wolframite-type MoNiO4, Pd(Ni), 1 in 4 by r²SCAN => lattice constant a 4.596 Å, lattice constant b 5.707 Å, lattice constant c 4.902 Å, change in volume per atom 2.007 %
double perovskite WCaSr2O6 (P21/c) by r²SCAN => lattice constant a 5.761 Å, lattice constant b 5.875 Å, lattice constant c 10.00 Å [expt.: a = 5.77, b = 5.854 Å (powder X-ray diffraction, on the paper's own axes)]
L12 TaIr3 (Pm-3m), Pd substituting for Ir, 1 in 24 by r²SCAN => lattice constant a 3.899 Å, mean distance from the doped site to its 12 nearest neighbours 2.769 Å, change in volume per atom 0.090 %
Hf2TiC2N (P3m1) by r²SCAN => lattice constant a 3.195 Å, lattice constant c 7.800 Å
AuAgBa2Sb2 (P-6m2), Sn(Sb) (next to 3 Ag), 1 in 8 by r²SCAN => lattice constant a 4.807 Å, lattice constant c 9.508 Å, mean distance from the doped site to its 3 nearest neighbours 2.742 Å, change in volume per atom 0.503 %
B3 BeS, Sb(Be), 1 in 16 by r²SCAN => lattice constant a 4.967 Å, mean distance from the doped site to its 4 nearest neighbours 2.614 Å, change in volume per atom 5.934 %
TiGe, (001) film, about 9 Å thick by GGA-PBEsol => lattice constant a 3.574 Å, lattice constant b 9.528 Å, mean distance to the nearest neighbour 2.537 Å, height between the outermost atoms 7.709 Å
Hg2CdSeTe2 (I-4m2), Al(Cd), 1 in 5 by r²SCAN => lattice constant a 4.550 Å, lattice constant c 19.26 Å, mean distance from the doped site to its 4 nearest neighbours 2.652 Å, change in volume per atom -0.535 %
V5S8 (C2/m), In(V) (site 3 of 3), 1 in 10 by r²SCAN => lattice constant a 11.23 Å, lattice constant b 6.999 Å, lattice constant c 8.045 Å, mean distance from the doped site to its 6 nearest neighbours 2.571 Å, change in volume per atom 5.989 %
InRh2Pu2 (P4/mbm) by GGA-PBEsol => lattice constant a 7.415 Å, lattice constant c 3.667 Å, density 13.32 g/cm³, mean distance to the nearest neighbour 2.780 Å, shortest distance between two atoms 2.758 Å
Mn6ZnGeN2 (P4/mmm), Mg substituting for Zn, 1 in 4 by r²SCAN (remark: doubtful) => lattice constant a 4.005 Å, lattice constant c 7.952 Å, mean distance from the doped site to its 12 nearest neighbours 2.884 Å, change in volume per atom 0.740 %
Pd2CaSb (Pnma), Ta(Ca), 1 in 8 by r²SCAN => lattice constant a 7.794 Å, lattice constant b 7.130 Å, lattice constant c 5.985 Å, mean distance from the doped site to its 11 nearest neighbours 3.004 Å, change in volume per atom -1.313 %